DFT results

## CdGaSbS (R3m), -2.4% biaxial strain in the (11-20) plane
MS-PBEl results
atomic volume: 26.8 A^3/atom

## Hf2Si (I4/mcm), uniaxially strained by +2% along [110], zero transverse strain
r²SCAN+SOC results
theoretical electronic band gap: 0.00 eV

## MoTi5N6 (P4/mmm)
PBEsol results
stiffness matrix element C33: 671.9 GPa
stiffness matrix element C44: 130.6 GPa
ν (Hill average): 0.263
isotropic aggregate VP: 9.393 km/s
transverse sound velocity vt of the polycrystalline aggregate: 5.327 km/s
elastic Debye temperature θD: 836.0 K

## RuNi2Ge4 (R-3m)
PBEsol results
atomic volume: 14.8 A^3/atom

## Ni5Sb (Cmmm)
PET-OMat-S (machine-learned potential) results
remark: without LO-TO splitting
highest-frequency Γ mode without LO–TO splitting: 260 cm⁻¹

## Mg2SnGeP4 (I-4)
PET-MAD-S 1.6 (machine-learned potential) results
remark: without LO-TO splitting
highest-frequency Γ mode without LO–TO splitting: 370 cm⁻¹

## Rb2ZnSnTe4 (I-42m)
PBEsol results
hole effective mass mh* harmonically averaged over directions: 0.657 m₀
GH: 10.11 GPa
VRH-averaged elastic modulus E: 25.66 GPa
stiffness matrix element C11: 31.85 GPa
stiffness matrix element C12: 11.82 GPa

## CdHfN2 (R-3m), +1.6% (0001) biaxial strain, out-of-plane dimension fixed
r2SCAN results
remark: doubtful: two programs disagree under PBEsol
static dielectric constant ε0: 97.5

## La6SbAs2Te3 (C2/m)
N12 results
atomic volume: 31.4 A^3/atom

## AgTlTe (Pnma)
PET-OMAD-S (machine-learned potential) results
atomic volume: 26.9 A^3/atom
expt.: volume 27.44 Å³/atom (diffraction)

## SrMg2H6 (P4/mmm)
HSE06 results
cell length a: 3.785 Å
c lattice constant: 7.977 Å
ρ: 2.067 g/cc
⟨dNN⟩: 1.995 Å

## HfTaNbC3 (I4mm)
MS-PBEl results
atomic volume: 11.5 A^3/atom

## TaRhCo4 (F-43m)
PET-OMat-S (machine-learned potential) results
remark: without LO-TO splitting
highest-frequency Γ mode without LO–TO splitting: 360 cm⁻¹

## WRu2Ni (I4/mmm)
r2SCAN results
DOS near EF (about ±0.2 eV): 1.036 states/eV per atom
average Fermi velocity: 4.050 10⁵ m/s

## Zr2SnSe6 (P-3m1)
rVV10 results
theoretical electronic band gap: 0.21 eV

## SrNi2As2 (I4/mmm), -1.5% biaxial strain in the (100) plane
optB88-vdW results
remark: without LO-TO splitting
highest-frequency Γ mode without LO–TO splitting: 239 cm⁻¹

## ScInGaN3 (P3m1)
PBEsol results
stiffness matrix element C13: 101.1 GPa
stiffness matrix element C33: 397.3 GPa
stiffness matrix element C44: 94.32 GPa
ν (Hill average): 0.280
isotropic aggregate VP: 7.109 km/s
transverse sound velocity vt of the polycrystalline aggregate: 3.929 km/s

## Ti2VRh9 (P-3m1)
PBEsol results
B0: 269 GPa

## ordered In0.75Ga0.25As (Pmm2)
r²SCAN+D4 results
theoretical electronic band gap: 0.24 eV
expt.: In0.75Ga0.25As (alloy, F-43m): band gap 0.57 eV (13 K, photoluminescence)

## SrPdAl3 (I4mm)
r2SCAN results
atomic volume: 20.9 A^3/atom

## MgBe2Zn2Te5 (R3m)
DD-r²SCANH results
theoretical electronic band gap: 3.11 eV

## HfZrTa2Ge2 (I4mm)
optB88-vdW results
DOS near EF (about ±0.2 eV): 0.473 states/eV per atom

## HfNbRuZn (I4/mmm)
r²SCAN+SOC results
atomic volume: 16.6 A^3/atom

## Mg2Cd2HgTe5 (R3m), biaxial ε∥ = -1.2%, (0001) plane
AM05 results
strain energy: 2.230 meV atom⁻¹
⟨σ∥⟩ (tension positive): -0.839 GPa

## AgNiP (I4/mmm)
PBEsol results
ρλ along the c-axis: 26.21 10⁻¹⁶ Ω m²

## SnTe (R-3m), +1.5% biaxial strain in the (0001) plane, other dimensions held
optPBE-vdW results
strain energy: 3.643 meV atom⁻¹
⟨σ∥⟩ (tension positive): 1.056 GPa

## Ca4Bi6O13 (Amm2), at 5 GPa
PBEsol results
theoretical smallest direct gap: 1.730 eV
expt.: Ca4Bi6O13 (Amm2) at ambient pressure: band gap 2.82 eV (powder, diffuse reflectance)

## HgB2C8P8 (P-3m1)
rVV10 results
remark: without LO-TO splitting
highest-frequency Γ mode without LO–TO splitting: 1383 cm⁻¹

## Ga6P2AsSb3 (P3m1), uniaxially strained by +1.2% along [0001]
PBEsol results
lowest zone-centre optic mode frequency (negative when imaginary): 32.52 cm⁻¹

## LiVI3 (P6_3/mmc)
HSE06 results
remark: not the ground state
atomic volume: 37.3 A^3/atom

## TaNb3W2C3 (P3m1)
OFR2 results
remark: doubtful: it includes the strain energy of another functional's geometry
enthalpy of formation: -0.45 eV atom⁻¹

## Sb2O2Se (I4/mmm)
MACE-MPA-0 (machine-learned potential) results
atomic volume: 17.5 A^3/atom